HSE06 gives WMoS4 [R3m] a calculated electronic band gap of 1.32 eV. In the lab, Mo0.5W0.5S2 (R3m) shows a band gap of 2.2 eV (nanostructure, 1 layer, 295 K, scanning tunnelling spectroscopy).
r²SCAN+D4 gives Nb2Si2P5 [R3m] a calculated electronic band gap of 0.00 eV.